DFT results

Compound; Space group; Case; Theory; Remark; Result; measured
InAl2N2P; P3m1, no. 156; Ge incorporated on the N sublattice (next to 1 Al), site fraction 1/8; DFT-r2SCAN; -; electronic DOS in a window of about ±0.4 eV centered on the Fermi energy 0.160 states/eV per atom; -
LuZrPtAu3; Cm, no. 8; -; DFT-r2SCAN; -; electronic DOS in a window of about ±0.4 eV centered on the Fermi energy 0.325 states/eV per atom; -
PtCuAl3; P-3m1, no. 164; -; rSCAN; -; electronic DOS in a window of about ±0.4 eV centered on the Fermi energy 0.171 states/eV per atom; -
La3Ti2AlO9; P-3m1, no. 164; -; DFT-PBE; -; "electronic DOS in a window of about ±0.4 eV centered on the Fermi energy 0.389 states/eV per atom; spin polarization ratio near the Fermi energy 12.66 %; maximum site-projected spin moment 0.328 μ_B"; -
Ta2Nb2AsP3; Pmm2, no. 25; -; DFT-r2SCAN; -; electronic DOS in a window of about ±0.4 eV centered on the Fermi energy 0.193 states/eV per atom; -
GeFe2O4; I41/amd, no. 141; Al incorporated on the Ge sublattice, site fraction 1/4; DFT-PBEsol; -; "electronic DOS in a window of about ±0.4 eV centered on the Fermi energy 0.443 states/eV per atom; spin polarization ratio near the Fermi energy -97.99 %; net spin magnetisation per cell 33 μ_B; maximum site-projected spin moment 3.637 μ_B"; -
SrNbO3; P4/mbm, no. 127; -; SCAN; -; electronic DOS in a window of about ±0.4 eV centered on the Fermi energy 0.240 states/eV per atom; -
YMn6Ge6; P6/mmm; -; DFT-PBE; -; "electronic DOS in a window of about ±0.4 eV centered on the Fermi energy 0.533 states/eV per atom; spin polarization ratio near the Fermi energy 4.54 %; maximum site-projected spin moment 2.089 μ_B"; ordered moment 1.98 μB (for Mn, 2 K, neutron diffraction)
YFe3; R-3m; Co substituting for Fe (site 1 of 3), 11.1% Co; DFT-PBEsol; -; "electronic DOS in a window of about ±0.4 eV centered on the Fermi energy 1.043 states/eV per atom; spin polarization ratio near the Fermi energy -16.11 %; net spin magnetisation per cell 14.86 μ_B; maximum site-projected spin moment 2.122 μ_B"; -
Pd2Pt2GeSi3; Pm; -; DFT-PBE; -; electronic DOS in a window of about ±0.4 eV centered on the Fermi energy 0.258 states/eV per atom; -
GaAl5As6; C2/m; neutral As interstitial, 36-atom cell; DFT-r2SCAN; -; electronic DOS in a window of about ±0.4 eV centered on the Fermi energy 0.176 states/eV per atom; -
Ta2W4C3N3; Cm, no. 8; -; DFT-PBEsol; -; "electronic DOS in a window of about ±0.4 eV centered on the Fermi energy 0.174 states/eV per atom; enthalpy of mixing ΔH_mix from the Amm2 end members TaW2N3 and TaW2C3 -166.4 meV/atom"; -
TiNbC2; R-3m, no. 166; W incorporated on the Ti sublattice, site fraction 1/7; LAK; -; electronic DOS in a window of about ±0.4 eV centered on the Fermi energy 0.310 states/eV per atom; -
Ru3RhAl4; Im-3m, no. 229; neutral Al on the Rh site, 32 atoms per supercell; rSCAN; doubtful; electronic DOS in a window of about ±0.4 eV centered on the Fermi energy 0.595 states/eV per atom; -
TaWMo2; Fm-3m, no. 225; Hf incorporated on the Mo sublattice, site fraction 1/16; LAK; -; electronic DOS in a window of about ±0.4 eV centered on the Fermi energy 0.479 states/eV per atom; -
Si3CSn2; P3m1, no. 156; neutral Si self-interstitial, 24 atoms per supercell; DFT-PBEsol; -; electronic DOS in a window of about ±0.4 eV centered on the Fermi energy 0.257 states/eV per atom; -
B2 AlCo; Pm-3m, no. 221; -; WC; doubtful; electronic DOS in a window of about ±0.4 eV centered on the Fermi energy 0.423 states/eV per atom; -
NbSi2C3; P3m1, no. 156; neutral Si vacancy (site 1 of 2), 24 atoms per supercell; BLYP; doubtful; electronic DOS in a window of about ±0.4 eV centered on the Fermi energy 0.415 states/eV per atom; -
Li2CrO3; Cc, no. 9; -; DFT (LDA); -; "electronic DOS in a window of about ±0.4 eV centered on the Fermi energy 0.372 states/eV per atom; spin polarization ratio near the Fermi energy 98.14 %; maximum site-projected spin moment 1.912 μ_B"; -
SnGeSi4; Cm, no. 8; In incorporated on the Si sublattice (site 3 of 8), site fraction 1/24; DFT (LDA); doubtful; electronic DOS in a window of about ±0.4 eV centered on the Fermi energy 0.107 states/eV per atom; -
In2GaAlSb3As; Cm, no. 8; -; vdW-DF-C09; -; "electronic DOS in a window of about ±0.4 eV centered on the Fermi energy 0.061 states/eV per atom; enthalpy of mixing ΔH_mix from the R3m end members In2GaAlSb4 and In2GaAlAs4 29.35 meV/atom"; -
HfZr2N3; I4/mmm, no. 139; -; DFT-PBE; -; electronic DOS in a window of about ±0.4 eV centered on the Fermi energy 0.314 states/eV per atom; -
ZrMoS4; Pmma, no. 51; neutral S vacancy (next to 1 Mo and 2 Zr), 24 atoms per supercell; GFN1-xTB (tight binding); doubtful: it relaxed to a cell whose proportions differ from the given one's by over 8%; electronic DOS in a window of about ±0.4 eV centered on the Fermi energy 0.672 states/eV per atom; -
SnGeSi; Pmm2, no. 25; In incorporated on the Sn sublattice (site 3 of 4), 12.5% In substitution; DFT-PBEsol; -; electronic DOS in a window of about ±0.4 eV centered on the Fermi energy 0.113 states/eV per atom; -